DFT results

1. CsNbI₃ (P6₃/mmc, No. 194): GGA-PBE volume 41.2 Å³/atom
2. CeNiAl (P6̄2m, No. 189): r²SCAN volume 18.3 Å³/atom
3. K₃Bi₄As₃ (P3̄, No. 147): GGA-PBE volume 42.3 Å³/atom
4. As₂Se₂S (Cm, No. 8): vdW-DF-cx volume 23.3 Å³/atom
5. CrIBr₂ (C2/m, No. 12): r2SCAN+rVV10 volume 29.1 Å³/atom
6. La₂Cu₅Zn₁₂ (R3̄m, No. 166): r²SCAN volume 15.6 Å³/atom
7. ScAl(BO₃)₂ (R3̄, No. 148): GGA-PBE volume 9.2 Å³/atom
8. NaMgI3 (C2/m): r²SCAN volume 35.6 Å³/atom
9. Pb₇S₂I₁₀ (Pm, No. 6): GGA-PBE volume 43.1 Å³/atom
10. Li₅CuS₃ (Pm, No. 6): r²SCAN volume 15.1 Å³/atom
11. RbSnBr₃ (Cmcm, No. 63): r2SCAN+rVV10 volume 34.4 Å³/atom
12. Gd2Ni17 (R-3m): r²SCAN volume 12.3 Å³/atom; vs experimental value: Gd2Ni17 (P63/mmc): volume 13.02 Å³/atom (diffraction)